CoB₂PbO₆ (space group R3̄) by HLE16 => magnetic moment 0.30 μB per atom
Hf₄MoIr₃ (space group I4/mmm) by DFT (PBEsol) => bulk modulus 217 GPa
CaCo₂Ga₂ (space group I4/mmm) by r2SCAN meta-GGA => density 6.025 g/cm³, mean distance to the nearest neighbour 2.495 Å, lattice constant a 4.084 Å, lattice constant c 9.827 Å, mean distance from the Ga site to its 4 nearest neighbours 2.322 Å
Ca₂TiSnO₆ (space group Fm3̄m) by DFT (PBEsol) (remark: doubtful) => hole mass (harmonic mean over directions) 1.089 m_e
LuAsO₃ (space group R3m) by PBEsol0+SOC => elastic constant C33 77.25 GPa, elastic constant C44 23.16 GPa, Poisson's ratio (Hill average) 0.358, longitudinal speed of sound in a polycrystal 4.434 km/s, transverse speed of sound in a polycrystal 2.084 km/s, elastic Debye temperature 276.3 K
L12 AuCu₃ by r2SCAN meta-GGA => volume 13.0 Å³ per atom; vs experiment: volume = 13.08 Å³/atom (diffraction)
HfPd₂In (space group P4/mmm), +1.5% axial strain in the [100] direction by HSEsol => volume 17.7 Å³ per atom
HfTaTi2O8 (space group C2/m) by r2SCAN meta-GGA => volume 11.4 Å³ per atom
MnNi₂Zn (space group R3̄m), using the MnIr₂Zn cell parameters by DFT (PBEsol) => density of states within about 0.4 eV of the Fermi level 0.702 states/eV per atom, largest spin moment on one atom 3.604 μB
Hf4CrCN4 (space group I4mm) by SevenNet-l3i5 (machine-learned potential) => bulk modulus 258 GPa
eta-Mn₃N₂, AFM stacking of FM (110) layers by HSE06 hybrid DFT => calculated band gap 0.00 eV
Sc₅SiTe₄ (space group I4/m), under biaxial strain of +4.5% in the (001) plane, other dimensions fixed by r2SCAN+D3(BJ)-ATM+SOC => density of states within about 0.2 eV of the Fermi level 0.640 states/eV per atom